Calculations on RbYCdN2 (P222) (+2.4% (100) biaxial strain) with PBE0@PBE yield a computed band gap of 1.65 eV.
With RPBE, we obtain for hexagonal titanium diboride (-2% (11-20) biaxial strain) a volume of 8.4 Å³ per atom. In experiments on unstrained TiB2 (P6/mmm), the volume is 8.59 Å³/atom (diffraction).
With PBEsol, we obtain for a 2D form of ordered GeS0.5Se0.5 (uniaxially strained by +4% along a shortest lattice vector) an energy relative to the unstrained cell of 7.057 meV/atom and a uniaxial stress, positive in tension of 1.541 N/m.
Calculations on ordered Mg0.25Zn0.75O (Pm) (under 2 GPa) with HSE06@PBE yield a computed smallest direct gap of 3.041 eV. When Mg0.25Zn0.75O (alloy, P63mc) is measured, the band gap is 3.83 eV (film, optical absorption).
With HSE06, we obtain for a 2D form of lead monoxide (PbO) an electron affinity of 1.79 eV.
Calculations on MgNi2-type TaCo2 with r2SCAN (remark: doubtful: it includes the strain energy of another functional's geometry) yield a formation energy of -0.09 eV per atom.
With GFN1-xTB (tight binding), we obtain for ordered GaAs0.875P0.125 (P3m1) (-1.6% (0001) biaxial strain) an energy relative to the unstrained cell of 5.002 meV/atom and a mean in-plane stress, positive in tension of -2.161 GPa.
With PET-OMAD-S+D3(BJ) (machine-learned potential), we obtain for ordered In0.75Ga0.25Se0.75S0.25 (P3m1) (-1.2% (0001) biaxial strain) an energy relative to the unstrained cell of 2.201 meV/atom and a mean in-plane stress, positive in tension of -1.175 GPa.